First-principles data

* BaCuGaP2 (space group I-4m2, No. 119), +0.5% uniaxial strain along [100]: DFT-PBEsol (remark: doubtful) density of states within about 0.2 eV of the Fermi level 0.115 states/eV per atom, uniaxial stress, positive in tension 0.557 GPa
* F2MoP2Pt (space group P3m1, No. 156), at 1.5 GPa: rev-vdW-DF2 (remark: doubtful) density of states within about 0.2 eV of the Fermi level 0.433 states/eV per atom
* MoNRu (space group I-4m2, No. 119), at 12 GPa: DFT (r2SCAN) density of states within about 0.2 eV of the Fermi level 0.769 states/eV per atom
* CsAgF3 perovskite (space group I4/mcm), +4.5% biaxial strain in the (001) plane, other dimensions held: DFT-PBE density of states within about 0.2 eV of the Fermi level 0.207 states/eV per atom, mean in-plane stress, positive in tension 1.412 GPa
* NbMo (space group Cmm2), -1.5% biaxial strain in the (001) plane: LAK density of states within about 0.2 eV of the Fermi level 0.652 states/eV per atom
* CNa6S (space group P-6m2, No. 187): DFT (LDA) density of states within about 0.2 eV of the Fermi level 0.207 states/eV per atom
* Ge2SiSn (space group R3m, No. 160), +1.6% uniaxial strain along [0001], other dimensions held: DFT-PBE density of states within about 0.2 eV of the Fermi level 0.068 states/eV per atom
* Ge2Ni2Th (space group I4/mmm, No. 139), +1.5% biaxial strain in the (001) plane, other dimensions held: AM05 density of states within about 0.2 eV of the Fermi level 0.550 states/eV per atom, energy relative to the unstrained cell 7.507 meV/atom, mean in-plane stress, positive in tension 4.769 GPa
* Fe2Si (space group P63/mmc): LAK density of states within about 0.2 eV of the Fermi level 0.691 states/eV per atom, spin polarisation near the Fermi level -62.77 %, largest spin moment on one atom 2.616 μB
* FeO (space group Fm-3m): DFT-PBEsol density of states within about 0.2 eV of the Fermi level 0.629 states/eV per atom, mean Fermi velocity 3.266 10⁵ m/s, spin polarisation near the Fermi level -95.20 %, largest spin moment on one atom 3.524 μB [experiment: ordered moment 4.03 μB (for Fe, for the composition Fe₀.₉₉O, at 8 K, by neutron diffraction, on a powder)]
* GeSiTa6 (space group Pm-3, No. 200), -1% biaxial strain in the (001) plane: DFT-PBEsol density of states within about 0.2 eV of the Fermi level 1.022 states/eV per atom, energy relative to the unstrained cell 4.309 meV/atom, mean in-plane stress, positive in tension -4.255 GPa
* IrO4Ti (space group Cmmm, No. 65), +1.5% uniaxial strain along [001]: DFT (r2SCAN) density of states within about 0.2 eV of the Fermi level 0.375 states/eV per atom
* Ba2TiNbO6 (space group P4/mmm), at 7.5 GPa: DFT-PBE density of states within about 0.2 eV of the Fermi level 0.191 states/eV per atom
* niobium disulphide, freestanding sheet: DFT (r2SCAN) density of states within about 0.2 eV of the Fermi level 0.889 states/eV per atom
* Sb2Ti3W3 (space group R32, No. 155): DFT (r2SCAN) density of states within about 0.2 eV of the Fermi level 0.426 states/eV per atom
* C4MoTi2Zr (space group C2/m, No. 12), +1.5% biaxial strain in the (001) plane: DFT (r2SCAN) density of states within about 0.2 eV of the Fermi level 0.335 states/eV per atom, energy relative to the unstrained cell 8.701 meV/atom, mean in-plane stress, positive in tension 8.431 GPa